DFT results

compound, symmetry, theory, volume [Å^3/atom], observed
KAgTa2Si4O14, P21, r2SCAN meta-GGA, 13.0, -
ZrI2, "P63/mmc, no. 194", r2SCAN meta-GGA, 32.5, ZrI2 (P21/m): volume = 31.61 Å³/atom (diffraction)